DFT results

Formula  Symmetry  System  Theory  Remark  Volume [Å^3/atom]  expt.
1T-SnSe2  P-3m1  -  LDA  -  24  volume = 25.64 Å³/atom (diffraction)
TaN  I41md  -1% biaxial strain in the (110) plane  r2SCAN  -  11  unstrained TaN (P6/mmm): volume = 11.31 Å³/atom (diffraction)
Ba1 Ni1 Se2  R-3m, no. 166  +1% equibiaxial strain in (0001)  PBEsol  -  24  -
Bi1 Cd3 P1  Cmme, no. 67  pressure: 0.5 GPa  PBEsol  -  26  -
NbMoN2  P-3m1  -  PET-MAD-S 1.6 (machine-learned potential)  -  10  -
IrRh  Pmmm  -0.5% uniaxial strain along [001]  r2SCAN  -  14  -
ordered Ge₂.₅Si₀.₅N₄  Pm, no. 6  -  PBE  -  12  -
Al2 Ba1 O6 Zr1  R32, no. 155  -  PBE  -  11  -
Ba2 Bi1 Nb1 O6  Pmm2, no. 25  -  MACE-MPA-0 (machine-learned potential)  -  18  -
rock-salt AgBr  Fm-3m  +0.5% biaxial strain in the (111) plane  r2SCAN  -  24  unstrained AgBr (Fm-3m): volume = 24.04 Å³/atom (diffraction)
lanthanum scandate  P6₃/mmc, no. 194  -  PBEsol  -  15  LaScO3 (Pnma): volume = 13.31 Å³/atom (diffraction)
D022 Pd3Ta  I4/mmm  -  MACE-MPA-0 (machine-learned potential)  -  16  volume = 15.01 Å³/atom (diffraction)
In4 N2 P1 Sb1  Cm, no. 8  +2% equibiaxial strain in (001)  LDA  -  22  -
ordered SnSe₀.₅Te₀.₅  R-3m, no. 166  -  PBE  -  30  -
Al1 As3 Ga2  P3m1, no. 156  -  PBEsol  -  23  -
Bi1 Br1 Sn1  P3m1, no. 156  -  LDA  -  29  -
Ba2 O6 Pb1 Sn1  P4/mmm, no. 123  P4/mmm chemical order, 33% hetero-pairs  MACE-MPA-0 (machine-learned potential)  -  16  -
rutile stannic oxide  P4₂/mnm, no. 136  -  PBEsol  -  12  volume = 11.91 Å³/atom (diffraction)
Ga2AlPAs2  Cm  -2% biaxial strain in the (001) plane  GFN1-xTB (tight binding)  -  22  -
copper monosulfide  P4₂/mmc, no. 131  ε_[110] = -1%, uniaxial  LDA  -  17  unstrained CuS (P63/mmc): volume = 16.97 Å³/atom (diffraction)
CdTe5  Pmna  -  PBE+D3(BJ)  -  31  -
ordered Sn₀.₅Si₀.₅O₂  P2, no. 3  -  PET-OMat-S (machine-learned potential)  -  15  -
Fe2 P1 Pr2 Pt6  Amm2, no. 38  -  PBE  -  18  -
fcc chromium dihydride  -  -  r2SCAN  not the ground state; doubtful  7  -
Ru4Sn3Si  R3  -  PBE  -  17  -
ordered PtS₁.₂₅Se₀.₇₅  Pm, no. 6  -  PBE+D3(BJ)  -  18  -
Ti4CoNi3Si4  Pm  -  MACE-MPA-0 (machine-learned potential)  -  13  -
O6 Pb2 Sb1 Ta1  Fm-3m, no. 225  -  PET-MAD-S 1.6 (machine-learned potential)  -  15  -
wurtzite indium(III) antimonide  P6₃mc, no. 186  -  PET-OMat-S (machine-learned potential)  -  37  InSb (F-43m): volume = 34.12 Å³/atom (diffraction)
Nb1 Ni1 Si1  F-43m, no. 216  -  PET-OMat-S (machine-learned potential)  -  15  -
Y2TaNbO8  C2  -  PBE  -  12  -
hexagonal boron nitride  -  +0.75% equibiaxial strain in (0001)  rev-vdW-DF2  -  9  unstrained BN (P63/mmc): volume = 9.04 Å³/atom (diffraction)